Calculations on Mg2Ti2Ir2InAl (space group #115) (-1% (001) biaxial strain) with MVS yield a calculated bandgap energy of 1.01 eV.
Calculations on HfCo6Ge6 (space group #191) (+0.8% (10-10) biaxial strain) with PBEsol yield a calculated bandgap energy of 0.00 eV.
With r2SCAN+D3(BJ), we obtain for ScHI2 (space group #160) (sheared by +4.5% between the [1-100] and [0001] axes) a calculated bandgap energy of 2.25 eV.
Calculations on B19 WIr (space group #51) (sheared by +2.25% between the [001] and [100] axes) with BEEF-vdW yield a calculated bandgap energy of 0.00 eV.
Calculations on Sr3Rh7Cu2 (space group #166) (pressurized to 5 GPa) with HSE06 yield a calculated bandgap energy of 0.00 eV.
Calculations on Ru5Ni2Ge4 (space group P3m1) with PBEsol yield a calculated bandgap energy of 0.00 eV.
With DD-RSH-CAM, we obtain for CuC4N6 (space group #136) a calculated bandgap energy of 7.25 eV.
Calculations on In6WO12 (space group R-3) (-1.5% biaxial strain in the (11-20) plane) with CAM-B3LYP yield a calculated bandgap energy of 6.93 eV.
In the lab, Ga2Te5 (I4/m) shows a smallest direct gap of 1.36 eV (film, optical absorption corrected for scattering). With HSE06, we obtain for Ga2Te5 (space group I4/m) a calculated bandgap energy of 1.62 eV.
With PBEsol, we obtain for WNb2Ge2Si4 (space group #12) (+3% [001] uniaxial strain, lateral dimensions fixed) a calculated bandgap energy of 0.00 eV.
With GW (G0W0 from r2SCAN), we obtain for Ag2AlGaS4 (space group #121) a calculated bandgap energy of 2.38 eV.
With HSE06, we obtain for Cd2Hg6S5Te3 (space group #156) a calculated bandgap energy of 0.00 eV.
Calculations on ZrPd6Ga (space group Amm2) (+0.5% biaxial strain in the (001) plane) with HISS yield a calculated bandgap energy of 0.00 eV.
Calculations on W3CrO12 (space group #8) (pressurized to 15 GPa) with rev-vdW-DF2 yield a calculated bandgap energy of 1.06 eV.
With LDA, we obtain for NbWZr2S8 (space group #156) a calculated bandgap energy of 0.00 eV.
With HSE03+SOC, we obtain for BaLuP2O8 (space group #164) (-2% (0001) biaxial strain) a calculated bandgap energy of 0.00 eV.